Experiment gives AlAs (zinc blende, F-43m) a highest zone-centre phonon of 363 cm⁻¹ (Raman). According to GFN1-xTB (tight binding), wurtzite AlAs in P63mc (remark: without LO-TO splitting) has an ω_max(Γ) of 343 cm-1.

When C (Fd-3m) is measured, the highest zone-centre phonon is 1332 cm⁻¹ (diamond, single crystal, Raman). At the PBE level, diamond (C) (remark: without LO-TO splitting) shows an ω_max(Γ) of 1291 cm-1.

According to PBEsol, CoPtAgAl in F-43m, #216 (in the RuPtAgAl lattice) (remark: without LO-TO splitting) has an ω_max(Γ) of 227 cm-1.

At the PBE level, CoNi3Si8 in Pmmm, #47 (+2% isotropic strain within the (001) plane) (remark: without LO-TO splitting) shows an ω_max(Γ) of 387 cm-1.

According to PET-OMat-S (machine-learned potential), Cd2BeS2Se in P3m1, #156 (remark: without LO-TO splitting) has an ω_max(Γ) of 528 cm-1.

At the PBEsol level, InAl5N6 in R3, #146 (remark: without LO-TO splitting) shows an ω_max(Γ) of 737 cm-1.

According to PET-MAD-S 1.6 (machine-learned potential), YScIn2N4 in Pmmm, #47 (remark: without LO-TO splitting) has an ω_max(Γ) of 585 cm-1.

At the PBEsol level, ZrCu2Au in Fm-3m, #225 (remark: without LO-TO splitting) shows an ω_max(Γ) of 220 cm-1.